Calculated properties

HSE run on HgCd2Te3 (Cc, No. 9) finished: computed lowest direct bandgap = 1.01 eV
HSE run on CaPtSiO5 (C2/c, No. 15) finished: computed lowest direct bandgap = 2.38 eV
HSE run on Cs8BaTi2O9 (P-1, No. 2) finished: computed lowest direct bandgap = 2.93 eV
HSE run on LiTeOF5 (P1, No. 1) finished: computed lowest direct bandgap = 4.81 eV, computed E_gap with SO coupling = 4.81 eV
r²SCAN run on Zn2SeS (I-42d) finished: computed lowest direct bandgap = 2.24 eV, computed E_gap with SO coupling = 2.17 eV
r²SCAN run on Nb2O5 (I4/m) finished: computed lowest direct bandgap = 3.76 eV; vs measured: Nb2O5 (orthorhombic, Pbam): band gap 3.5 eV
HSE run on Sr4Ga6O12(O2) (R3m, No. 160) finished: computed lowest direct bandgap = 4.11 eV, computed E_gap with SO coupling = 4.09 eV, ρ = 4.04 g cm⁻³, signed distance to the hull of all other phases (positive above) = 31 meV atom⁻¹
HSE run on ScAl4P5 (Cmc2_1, No. 36) finished: computed lowest direct bandgap = 2.45 eV
r²SCAN run on NdPaO4 (P4/mmm, No. 123) (remark: 4f levels left out) finished: computed lowest direct bandgap = 2.83 eV
HSE run on Cs6SiTeF8 (Fm-3m) finished: computed lowest direct bandgap = 3.45 eV
HSE run on WFeSi (F-43m, No. 216) finished: computed lowest direct bandgap = 1.44 eV, computed E_gap with SO coupling = 0.58 eV
HSE run on orthorhombic SiSe2 finished: computed lowest direct bandgap = 2.86 eV, computed E_gap with SO coupling = 2.63 eV; vs measured: SiSe2 (phase not stated): band gap 2.4 eV
HSE run on ordered CdTe0.5Se0.5 (P-4m2, No. 115) finished: computed lowest direct bandgap = 1.36 eV, computed E_gap with SO coupling = 1.11 eV
HSE run on ThSiS4 (I-42d, No. 122) finished: computed lowest direct bandgap = 3.19 eV, computed E_gap with SO coupling = 3.09 eV
r²SCAN0 run on Hf2TiO6 (P2_1/c, No. 14) finished: computed lowest direct bandgap = 6.08 eV, computed E_gap with SO coupling = 6.06 eV, ρ = 8.41 g cm⁻³, signed distance to the hull of all other phases (positive above) = 38 meV atom⁻¹
HSE run on Te2SO7 (Pmn2_1, No. 31) finished: computed lowest direct bandgap = 5.01 eV, computed E_gap with SO coupling = 4.77 eV
HSE run on Na5PS4Br2 (Amm2, No. 38) finished: computed lowest direct bandgap = 3.89 eV, computed E_gap with SO coupling = 3.86 eV
HSE run on NdZnAsO (P4/nmm, No. 129) (remark: 4f levels left out) finished: computed lowest direct bandgap = 1.61 eV, computed E_gap with SO coupling = 1.50 eV; vs measured: band gap 1.9 eV (optical)
HSE run on Sc2S3 (C2/m, No. 12) finished: computed lowest direct bandgap = 2.66 eV; vs measured: Sc2S3 (Fddd): band gap 2.8 eV
HSE run on BeRh2O4 (Fd-3m) finished: computed lowest direct bandgap = 3.18 eV, ρ = 7.00 g cm⁻³, signed distance to the hull of all other phases (positive above) = 144 meV atom⁻¹
r²SCAN run on NaSrP (F-43m, No. 216) finished: computed lowest direct bandgap = 2.18 eV
r²SCANh run on CaIr2P2 (P3221) finished: computed lowest direct bandgap = 0.82 eV, computed E_gap with SO coupling = 0.65 eV, ρ = 9.14 g cm⁻³, signed distance to the hull of all other phases (positive above) = -44 meV atom⁻¹
HSE run on BaSc2O4 (C2/c, No. 15) finished: computed lowest direct bandgap = 5.60 eV, computed E_gap with SO coupling = 5.59 eV
r²SCAN run on Ba2MgSnTe4 (P2/m, No. 10) finished: computed lowest direct bandgap = 1.97 eV, computed E_gap with SO coupling = 1.62 eV